Simulation summary

Compound, Space group, System, Method, Remark, Result, observed
Al4As3Sb, P-4m2, -, DFT (r2SCAN), doubtful, electron effective mass m* 0.25 m_0, -
CuAl2-type Ta2Ni, I4/mcm, +2% biaxial strain in the (100) plane, SevenNet-l3i5 (machine-learned potential), without LO-TO splitting, ω_max(Γ) 282 cm⁻¹, -
HfNi4Ga, Cmmm, -, hybrid DFT (HSE06), -, V/N 12.9 Å3/atom, -
Hf4CuGa, I422, on the lattice of Ta4CuGa, MS2, -, DOS within ~0.2 eV of EF 1.037 states/eV per atom, -
Zr2SSe2Te, Pm, [001] axis strained uniaxially by +0.8%, r²SCAN+D3(BJ), doubtful: the gap is so narrow that the bands may be crossed or inverted, computed minimum direct energy gap 0.307 eV, -
Na2AcYS4, P2/m, at 4.5 GPa, hybrid DFT (HSE06), -, lowest optical phonon frequency at Γ (imaginary shown as negative) 61.27 cm⁻¹, -
Ga3B2P3Sb2, R3m, "+1% biaxial strain in (0001), no Poisson relaxation", DFT (r2SCAN), -, DOS within ~0.2 eV of EF 0.096 states/eV per atom; strain energy 2.277 meV atom⁻¹; direction-averaged in-plane stress σip (positive for tension) 1.865 GPa, -
rhombohedral LaFeO3, R-3c, -3% uniaxial strain along [0001], DFT (LDA), -, DOS within ~0.2 eV of EF 0.493 states/eV per atom; spin polarisation in the vicinity of the Fermi level -48.73 %; highest spin magnetic moment among all atomic sites 3.427 μB, "unstrained LaFeO3 (orthorhombic perovskite, Pnma): ordered moment 4.6 μB (for Fe)"
Ca3PdAl3Ge2, P-62m, -, MACE-MPA-0 (machine-learned potential), -, VRH shear modulus G 40.77 GPa; Hill-averaged Young's modulus 100.8 GPa; C11 104.0 GPa; C12 40.22 GPa; C13 39.90 GPa; C33 128.4 GPa, -
V4Au2CN, P-3m1, -, DFT (r2SCAN), -, computed band gap Eg 0.00 eV, -
KLaBaF6, P3, -, hybrid DFT (HSE06), without LO-TO splitting, ω_max(Γ) 380 cm⁻¹, -
Zr2Al, I4/mcm, -, MACE-MPA-0 (machine-learned potential), without LO-TO splitting, ω_max(Γ) 238 cm⁻¹, -
YHTe2, P21/m, -, r²SCAN+D3(BJ), -, electron effective mass m* 0.63 m_0, -
indium phosphide, P42/mnm, -, BLYP, -, V/N 29.5 Å3/atom, InP (F-43m): volume 25.41 Å³/atom (diffraction)
rubidium dibromoiodide, P63/mmc, -, rev-vdW-DF2, -, electron effective mass m* 0.72 m_0, -
RbNiSbF6, P3, -, DFT (PBEsol), -, C44 12.73 GPa; highest spin magnetic moment among all atomic sites 1.652 μB; VRH Poisson's ratio 0.291; longitudinal sound speed in the polycrystalline material 3.084 km s⁻¹; isotropic aggregate VS 1.675 km s⁻¹; Debye temperature ΘD from the average sound velocity 214.8 K, -